First-principles data

Task: estimate the HSE06 result for ullmannite-type IrSbS.
Answer: calculated band gap 2.20 eV

Q: What does r2SCAN give for the (3-1-21) surface of Ru3OsSi4 (R3) (remark: may be polar)?
A: The surface energy is 2.38 J/m².

Task: estimate the r2SCAN result for Mn3Fe (Pm-3n).
Answer: formation energy 0.14 eV per atom

Task: estimate the HSE06 result for TlCuCd₂Sb₂S₆ (I4̄2m) (temperature: 300).
Answer: lattice thermal conductivity in its best direction at 300 K by the Boltzmann equation in HSE06 0.47 W/(m K), mean lattice thermal conductivity with one isotope of each element at 300 K by the Boltzmann equation in HSE06 0.43 W/(m K), share of the heat-carrying phonons' scattering that is by four-phonon collisions at 300 K by the Boltzmann equation in HSE06 21.9 %, free path beyond which half of the heat is carried at 300 K by the Boltzmann equation in HSE06 3.3 nm, lattice thermal conductivity along a at 300 K by the Boltzmann equation in HSE06 0.40 W/(m K) and lattice thermal conductivity along b at 300 K by the Boltzmann equation in HSE06 0.40 W/(m K)

Q: What does r2SCAN give for Cu₄Zn (I4/m)?
A: The mean linear thermal expansion at 300 K in the full quasi-harmonic approximation by r2SCAN is 17.5 10⁻⁶/K, the share of the positive part of the expansion at 300 K that modes with a negative Grüneisen parameter cancel, by r2SCAN is 0.00 % and the mismatch between 21 × 10⁻⁶/K and the mean linear thermal expansion at 300 K by r2SCAN is 5.1 10⁻⁶/K.

Q: What does r2SCAN+rVV10 give for LaSc₂Te₄ (Cmcm)?
A: The formation energy is -1.57 eV per atom.

Q: What does PBEsol give for BaHgS₂ (C2/m)?
A: The volume is 30.0 Å³ per atom.
In experiments on BaHgS2 (Pmc21), the volume is 27.86 Å³/atom (296 K, diffraction).

Task: estimate the r2SCAN+U result for Bi₂FeTa₃O₁₂ (Pc).
Answer: net magnetic moment 0.00 μB per atom